DFT results

r2SCAN gives rhombohedral Ba3W2O9 [R-3c] a computed Eg (direct) of 3.98 eV.
HSE06 gives orthorhombic Ba2SrO3 [Immm] a computed Eg (direct) of 3.54 eV.
HSE06 predicts that orthorhombic NdAgTi2O6 [Pmc21] (remark: 4f levels left out) has a computed Eg (direct) of 3.80 eV and a computed SOC-corrected band gap of 3.70 eV.
HSE06 gives rhombohedral CdSc2SeS3 [R-3m] a computed Eg (direct) of 1.73 eV.
HSE06 gives tetragonal Hg2GeSiP4 [I-4] a computed Eg (direct) of 1.42 eV and a computed SOC-corrected band gap of 1.41 eV.
r2SCANh predicts that K3Mn2H2Cl5 [Immm] has a computed Eg (direct) of 4.20 eV, a calculated density of 2.58 g/cc and an energy above the lowest-energy combination of other phases of 37 meV per atom.
HSE06 predicts that orthorhombic ordered HgTe0.25S0.75 [Pmn21] has a computed Eg (direct) of 0.28 eV and a computed SOC-corrected band gap of 0.20 eV.
r2SCAN+U predicts that triclinic CuMo2O7 [P-1] has a computed Eg (direct) of 1.64 eV.
HSE06 gives HfMo3O8 [P3m1] a computed Eg (direct) of 2.09 eV, a computed SOC-corrected band gap of 1.95 eV and a calculated density of 7.23 g/cc.
HSE06 gives monoclinic Tl2WO6 [P2/c] a computed Eg (direct) of 2.49 eV and a computed SOC-corrected band gap of 2.50 eV.
HSE06 gives tetragonal Sr3N8 [P4/mmm] a computed Eg (direct) of 1.14 eV.
HSE06 predicts that NaBiTi2O6 [I4mm] has a computed Eg (direct) of 4.02 eV. In the lab, Bi0.5Na0.5TiO3 (rhombohedral perovskite, R3c) shows a band gap of 3.07 eV (powder, UV-vis absorption).
HSE06 gives hexagonal LiVSi2N4 [P63/mmc] a computed Eg (direct) of 1.59 eV.
HSE06 predicts that hexagonal Ga6Te5Se [P-62m] has a computed Eg (direct) of 1.34 eV and a computed SOC-corrected band gap of 1.11 eV.
HSE06 predicts that monoclinic GdGeBO5 [P21/c] has a computed Eg (direct) of 6.34 eV.
HSE06 gives mikasaite (iron(III) sulphate) a computed Eg (direct) of 3.80 eV.
HSE06+D3 gives rhombohedral Be4BO4N [R3m] a computed Eg (direct) of 8.26 eV, a calculated density of 3.22 g/cc and an energy above the lowest-energy combination of other phases of 66 meV per atom.
HSE06 predicts that rhombohedral Sb2F3 [R3] has a computed Eg (direct) of 3.03 eV and a computed SOC-corrected band gap of 2.80 eV.
HSE06 predicts that LiGeNbO5 [Pnma] has a computed Eg (direct) of 5.43 eV.
HSE06 predicts that Mg4(CN2)3Cl2 [P-3m1] has a computed Eg (direct) of 5.41 eV.
HSE06 predicts that monoclinic PbZrO4 [P21] has a computed Eg (direct) of 2.78 eV.
HSE06 gives orthorhombic K2PdAs2S5 [Cmcm] a computed Eg (direct) of 2.35 eV.
HSE06 gives MoO3 [P21212] a computed Eg (direct) of 2.97 eV. As measured, MoO3 (orthorhombic alpha-MoO3, Pnma) has a smallest direct gap of 3.2 eV (nanostructure, diffuse reflectance spectroscopy).
HSE06 predicts that MgBe2(PO4)2 [P21/c] has a computed Eg (direct) of 7.95 eV.